Calculated properties

rhombohedral Zr2Hf3C4N (R3m, No. 160) / MACE-MPA-0 (machine-learned potential) / enthalpy of formation: -1.16 eV per atom
orthorhombic TlCsF2 (Amm2, No. 38) / DFT-HSE06 / density ρ: 5.797 g/cm3 / average nearest-neighbour interatomic distance: 2.637 Å / a-axis length: 4.072 Å / cell length b: 3.977 Å / unit-cell parameter c: 13.28 Å / average Cs-site bond length (5 nearest neighbors): 2.923 Å
tetragonal PtSnO4 (I4_1md, No. 109) / DFT (LDA) (remark: doubtful: it includes the strain energy of another functional's geometry) / enthalpy of formation: -1.44 eV per atom
cubic FeLiCs2Cl6 (Fm-3m, No. 225) / TPSS (remark: not the ground state) / enthalpy of formation: -1.51 eV per atom
phi-In2Ag / vdW-DF3-opt1 / DOS near EF (about ±0.2 eV): 0.405 states/eV per atom
SnSe, sheet / WC / E_vac − E_VBM: 4.18 eV
triclinic SiGe3N4O2 (P1, No. 1), +4.5% biaxial strain in the (001) plane / DFT-HSE06 / distance from N to its farthest first-shell neighbor: 1.871 Å / ε⊥ (normal to the (001) plane): -2.890 %
tetragonal PtFr2H4 (I4/mmm, No. 139) / DFT-PBEsol / elastic stiffness coefficient c33: 27.97 GPa / elastic stiffness coefficient c44: 6.09 GPa / νH: 0.344 / polycrystalline longitudinal sound velocity: 1.780 km s⁻¹ / polycrystalline shear wave velocity: 0.867 km s⁻¹ / elastic Debye temperature θD: 100.2 K
tetragonal InCoHf2 (P4/mmm, No. 123), spins ferromagnetic / DFT-HSE06 / DOS near EF (about ±0.4 eV): 0.514 states/eV per atom / spin polarisation near the Fermi level: 7.33 % / largest on-site spin moment: 1.649 μB
tetragonal CuAgCs2Br6 (I4/mmm, No. 139), +1% biaxial strain in the (001) plane / vdW-DF-cx / mean atomic volume: 30.3 Å3/atom
tetragonal Zn2MnSrBaAs2O2 (I4mm, No. 107) / MACE-MPA-0 (machine-learned potential) / elastic stiffness coefficient c44: 32.07 GPa / νH: 0.275 / polycrystalline longitudinal sound velocity: 4.424 km s⁻¹ / polycrystalline shear wave velocity: 2.466 km s⁻¹ / elastic Debye temperature θD: 307.0 K
monoclinic Ru4ZrHf3 (C2/m, No. 12) / HSEsol / theoretical Eg: 0.00 eV
cubic ZnFeMnV (F-43m, No. 216) / DFT-r2SCAN (remark: doubtful) / mean atomic volume: 13.4 Å3/atom
triclinic SnIn2S (P1, No. 1) / DFT-PBEsol / enthalpy of formation: -0.13 eV per atom
NiCu5Al4 (P3m1) / EAM (force field) / minimum optical phonon frequency ω_min at the Γ point (imaginary modes negative): 27.21 cm⁻¹
orthorhombic GaAu2Mg2 (Fdd2, No. 43) / BEEF-vdW / DOS near EF (about ±0.2 eV): 0.345 states/eV per atom / total energy with respect to the Immm structure: 7.73 meV per atom
cubic Ag7Rh (Fm-3m, No. 225) / PBEsol+DMFT / largest screened d-shell local moment in the paramagnetic phase: 0.117 μB / maximum instantaneous local moment of a d shell: 1.143 μB / quasiparticle mass enhancement factor m*/mb: 1.126
half-Heusler TiNiGe (F-43m), +0.8% uniaxial strain along [111] / SCAN / reciprocal of the direction-averaged inverse hole effective mass: 0.807 m_e / E(ε) − E(0): 0.651 meV per atom / uniaxial stress σ (positive in tension): 1.995 GPa
rhombohedral NiCo4WSi9 (R3m, No. 160), -3.6% uniaxial strain along [1-100] / DFT-PBEsol / DOS near EF (about ±0.4 eV): 0.346 states/eV per atom / E(ε) − E(0): 12.73 meV per atom / uniaxial stress σ (positive in tension): -8.710 GPa
Mn2RuGaN (P4/mmm) / DFT (LDA) / net magnetization: 0.46 Bohr magnetons per atom
monoclinic Mg2Ti5 (C2/m, No. 12) / DFT-r2SCAN / average Mg-site bond length (12 nearest neighbors): 2.959 Å
rhombohedral TiMnF6 (R-3, No. 148) / DFT-r2SCAN / elastic stiffness coefficient c44: 35.67 GPa / largest on-site spin moment: 4.392 μB / νH: -0.009 / polycrystalline longitudinal sound velocity: 3.675 km s⁻¹ / polycrystalline shear wave velocity: 2.610 km s⁻¹ / elastic Debye temperature θD: 351.1 K
Pb2SnCdTe4 (R3m), R3m order with 30% unlike pairs / PET-OMAD-S (machine-learned potential) / bulk modulus K: 43 GPa
face-centered cubic Pd, -0.75% biaxial strain in the (111) plane / GFN1-xTB (tight binding) / mean atomic volume: 15.8 Å3/atom; vs experimental value: unstrained Pd (Fm-3m): volume 14.71 Å³/atom (diffraction)
trigonal TiHf3S4Se4 (P-3m1, No. 164) / rev-vdW-DF2 / mean atomic volume: 22.6 Å3/atom
tetragonal Lu2La2Ge2O (I4/mmm, No. 139) / SevenNet-0 (machine-learned potential) / minimum optical phonon frequency ω_min at the Γ point (imaginary modes negative): -76.60 cm⁻¹
hexagonal CHCl3 (P6_3, No. 173), at 3 GPa / PET-OMat-S+D3(BJ) (machine-learned potential) / mean atomic volume: 17.0 Å3/atom
hexagonal Ni2TiPdGe2 (P-6m2, No. 187) / PET-OMat-S (machine-learned potential) / elastic stiffness coefficient c11: -286.5 GPa / elastic stiffness coefficient c12: 652.9 GPa / elastic stiffness coefficient c13: 61.70 GPa / elastic stiffness coefficient c33: 281.3 GPa / elastic stiffness coefficient c44: -21.25 GPa
trigonal SnCu2S3 (P-3m1, No. 164), on the lattice of Cd2SnS3 / DFT-HSE06 / theoretical Eg: 0.00 eV
triclinic C10H4Cl5NO2S (P-1, No. 2), -2% uniaxial strain along [001] / r²SCAN+D3(BJ) (remark: doubtful) / reciprocal of the direction-averaged inverse hole effective mass: 3.415 m_e
rhombohedral Fe8Nb3Ta (R3m, No. 160), spins ferromagnetic / DFT-PBEsol / net magnetization: 0.59 Bohr magnetons per atom
orthorhombic NiVGe (Pnma, No. 62) / DFT-HSE06 / theoretical Eg: 0.00 eV